In the lab, CdGa2S4 (I-4) shows a band gap of 3.44 eV.
Task: estimate the HSE06@PBE result for defect chalcopyrite CdGa2S4 (I-4, tetragonal).
Answer: calculated energy band gap 3.27 eV

Task: estimate the PBE result for CsSe2O6 (Fd-3m).
Answer: D(E) averaged from about 0.4 eV below to about 0.4 eV above EF 0.086 states/eV per atom, shear modulus (VRH average) 81.47 GPa, Hill-averaged Young's modulus 195.7 GPa, elastic stiffness c11 225.9 GPa, elastic stiffness c12 50.72 GPa and elastic stiffness c44 77.61 GPa

Task: estimate the PET-OMAD-S (machine-learned potential) result for YIn2AlN4 (I-4m2, tetragonal).
Answer: lowest zone-centre optic mode frequency (negative when imaginary) -235.2 1/cm

When WC (P-6m2) is measured, the volume is 10.32 Å³/atom (diffraction).
Q: What does SevenNet-l3i5 (machine-learned potential) give for WC (P63mc, hexagonal)?
A: The V/N is 12.6 Å³ per atom.

Task: estimate the PBE result for Sc2InN3 (I4/mmm).
Answer: calculated density 5.657 g/cm^3, avg. NN distance rNN 2.238 Å, unit-cell parameter a 3.236 Å, c 13.84 Å and average distance from the In site to its 6 nearest neighbors 2.318 Å

Task: estimate the LDA result for ZrSi3Ge4 (P3m1) (remark: doubtful).
Answer: D(E) averaged from about 0.2 eV below to about 0.2 eV above EF 0.178 states/eV per atom

Q: What does PBE+D3 give for InN (+1% biaxial strain in the (0001) plane)?
A: The E_strain is 2.329 meV/atom and the mean in-plane stress σ∥ (positive = tensile) is 2.301 GPa.

Measurements on unstrained Rh2CuSn (Fm-3m) find a volume of 14.51 Å³/atom (diffraction).
Task: estimate the LDA result for Heusler Rh2CuSn (Fm-3m, cubic) (+2.4% biaxial strain in the (001) plane).
Answer: V/N 14.3 Å³ per atom

Q: What does PBE+U give for MgEu5Sb3 (P63/mcm)?
A: The E_form is -0.82 eV atom⁻¹.

In experiments on unstrained Si3N4 (P63/m), the volume is 10.42 Å³/atom (diffraction).
Q: What does MACE-MPA-0 (machine-learned potential) give for willemite-II Si3N4 (I-43d) (-0.5% biaxial strain in the (001) plane)?
A: The V/N is 9.7 Å³ per atom.

Q: What does r²SCAN give for Ti2HfMoC4 (C2/m, monoclinic)?
A: The V/N is 10.7 Å³ per atom.

Task: estimate the PBE result for LaV6Sn5 (R-3m).
Answer: total magnetic moment per atom 0.00 μ_B/atom

Q: What does r2SCAN+D4 give for ordered In0.4Al0.6P0.4As0.6 (R3m, rhombohedral)?
A: The E_form is -0.51 eV atom⁻¹.

Q: What does PBE give for LuFe2SiC (Cmcm)?
A: The largest on-site spin moment is 0.000 μ_B.

Task: estimate the revTPSS result for HfWN2 (P-6m2, hexagonal).
Answer: D(E) averaged from about 0.2 eV below to about 0.2 eV above EF 0.162 states/eV per atom and Fermi velocity averaged over the Fermi surface 2.684 10⁵ m/s

Task: estimate the PBEsol result for WGe2SiO8 (Cmm2, orthorhombic).
Answer: D(E) averaged from about 0.4 eV below to about 0.4 eV above EF 0.237 states/eV per atom

Task: estimate the HSE06 result for Sr2CaF6 (Immm, orthorhombic).
Answer: calculated energy band gap 9.16 eV

When PbS (Fm-3m) is measured, the formation enthalpy is -98.3 kJ/mol (galena, 298.15 K).
Task: estimate the PBEsol result for galena (PbS) (started as rocksalt).
Answer: E_form -0.55 eV atom⁻¹

Q: What does PBE give for Ti3VO8 (Immm)?
A: The total magnetic moment per atom is 0.08 μ_B/atom.

Task: estimate the r²SCAN result for Ta2NbVO10 (Pm, monoclinic) (+1% uniaxial strain along [100]).
Answer: maximum first-shell bond length around vanadium 2.034 Å and mean ε_trans -0.179 %

Task: estimate the PBEsol result for La2ZnSnO6 (R-3, rhombohedral) (remark: doubtful).
Answer: harmonic mean of the directional hole effective masses 1.142 m0

Q: What does SevenNet-l3i5 (machine-learned potential) give for PNbS4 (I-4) (+2% biaxial strain in the (001) plane) (remark: without LO-TO splitting)?
A: The highest phonon wavenumber at q = 0 (without LO–TO splitting) is 386 1/cm.

Task: estimate the SCAN result for LaYAl2O6 (P4/mmm, tetragonal) (at 4.5 GPa).
Answer: calculated minimum direct band gap 4.082 eV

Task: estimate the PBE result for Co2PtIrSi4 (Pm).
Answer: D(E) averaged from about 0.2 eV below to about 0.2 eV above EF 0.260 states/eV per atom

In the lab, Y2O3 (Ia-3) at ambient pressure shows a volume of 14.90 Å³/atom (295 K, diffraction).
Task: estimate the PBEsol result for Y2O3 (R-3c, rhombohedral) (at 2 GPa).
Answer: V/N 14.1 Å³ per atom

Q: What does PBEsol+D3 give for Al2PSb (P3m1)?
A: The calculated energy band gap is 0.32 eV.

Task: estimate the AM05 result for MgGaAlSe4 (I-4, tetragonal) (at 1 GPa).
Answer: harmonic mean of the directional hole effective masses 0.644 m0

Q: What does HSEsol give for PbZn2S2Se (P3m1, trigonal)?
A: The calculated energy band gap is 0.81 eV.

Q: What does PBE give for W3MoS7Se (P3m1) (-1% uniaxial strain along [1-100])?
A: The harmonic mean of the directional hole effective masses is 0.862 m0.

Task: estimate the LDA result for Cr2AlBi (P21) (+2% biaxial strain in the (001) plane).
Answer: maximum first-shell bond length around bismuth 3.260 Å and (001) out-of-plane strain -2.134 %

Q: What does PBE give for MnHg2S3 (I-4m2, tetragonal) (+1.5% biaxial strain in the (100) plane)?
A: The total magnetic moment per atom is 0.00 μ_B/atom.

Measurements on unstrained TiO2 (P42/mnm) find a volume of 10.40 Å³/atom (diffraction).
Q: What does PBEsol give for TiO2 (Pnma, orthorhombic) (-4.5% biaxial strain in the (001) plane)?
A: The V/N is 15.9 Å³ per atom.